Simulation summary

According to r²SCAN, Ta4CP2 (P-62m) has a mean interband ε2 from 800 to 2500 nm of 43. At the r²SCAN level, Zn2Ni5Mn2 (C2/m) shows a states at the Fermi level per eV per atom of its element (Mn 3d) of 0.24, a states at the Fermi level per eV per atom of its element (Ni 3d) of 0.44 and a states at the Fermi level per eV per atom of its element (Zn 3d) of 0.007. At the r²SCAN shifted to the HSE06 gap level, Pu2SrO8 (C2/m) shows a theoretical onset above band gap of 0.00 eV, an onset of direct absorption at 10 per μm of 3.00 eV, a direct absorption at 589 nm of 0.00 per μm and an efficiency of an ideal solar cell 0.5 μm thick by direct absorption of 8.2 %. At the r²SCAN+rVV10 level, La4P2SeBr (P2/m) shows a wavelength (dip in reflectance) of 610 nm and a reflectance (dip in reflectance) of 8 %. At the r²SCAN level, CdAc (Pm-3m) shows a site moments (Ac) of 0.10 μB. At the r²SCAN level, Rh2Mg2P (P4/mbm) shows a permittivity at 633 nm (ε1) of 8.9 and a permittivity at 633 nm (ε2) of 15. According to r²SCAN, MgH4C4O6 (C2/c) has an energy above hull of 137 meV/atom, a cohesive energy of 5.06 eV/atom and a density of 2.01 g/cm³. According to r²SCAN, Pd3Sb2S2 (I213) has a states at Fermi level with spin-orbit coupling of 0.24 per eV per atom. According to r²SCAN, Au3AgSr4 (Pmm2) has an absorption of a small sphere in water (400 to 700 nm) of 38 μm²/μm³ and an absorption of a small sphere in water (700 to 1350 nm) of 8.3 μm²/μm³. At the r²SCAN+rVV10 level, CsTm5Te8 (C2/m) shows an electron density of states mass of 0.64 m_e, an effective density of conduction states at 300 K of 1.3e+19 per cm³, a distance to the next conduction band of 0.37 eV, a hole mass of 0.51 m_e, a hole density of states mass of 0.75 m_e and an effective density of valence states at 300 K of 1.6e+19 per cm³. At the r²SCAN+U level, NaMo2O13P3 (P21/c) shows a mean electron effective mass of 5.80 m_e. At the r²SCAN level, Sn2Au4La3 (C2/m) shows a permittivity at 633 nm (ε1) of -1.7 and a permittivity at 633 nm (ε2) of 18. At the r²SCAN level, Fe3Si (triiron silicide) (Pm-3m) (remark: metallic, and in good metals electrons carry most of the heat) shows a bulk over shear modulus of 2.13, a longitudinal sound speed of 6.28 km/s, a transverse sound speed of 3.37 km/s, a mean sound speed of 3.77 km/s, a Debye temperature of 495 K and a minimum lattice thermal conductivity of 1.4 W/(m K). As measured, Fe3Si (Fm-3m) has a Debye temperature of 501 K (from elastic constants at 0 K). At the r²SCAN level, Ta8Ir (I4/mmm) shows a plasma frequency of 5.14 eV, a rms Fermi velocity of 4.48 ×10⁵ m/s, a resistivity times mean free path of 9.28 ×10⁻¹⁶ Ω m², a lowest plasma frequency of 4.24 eV, a highest plasma frequency of 6.57 eV and a resistivity times mean free path along best axis of 5.59 ×10⁻¹⁶ Ω m². At the r²SCAN level, Mo2BaTeO9 (P21) shows an electrons per atom (filled shells, Ba 5p) of 5.9, a band centre from the valence band top (filled shells, Ba 5p) of -10.23 eV, an electrons per atom (filled shells, Mo 4d) of 3.4, a band centre from the valence band top (filled shells, Mo 4d) of -3.95 eV, an electrons per atom (filled shells, Te 5s) of 1.4 and a band centre from the valence band top (filled shells, Te 5s) of -7.64 eV. At the r²SCAN level, AgPt2S3 (P-3m1) shows a shear modulus of 24.2 GPa, a Young's modulus of 65.2 GPa, a Poisson ratio of 0.35, a density of 8.78 g/cm³, a hydrostatic bulk modulus of 66.2 GPa and a universal anisotropy index of 2.0.